Calculated properties

orthorhombic perovskite magnesium titanate [Pnma, No. 62] by r2SCAN+U => volume 9.9 Å3/atom; vs experimental value: MgTiO3 (R-3): volume = 10.25 Å³/atom (diffraction)
ZrPtSb [F-43m] by r²SCAN => volume 22.1 Å3/atom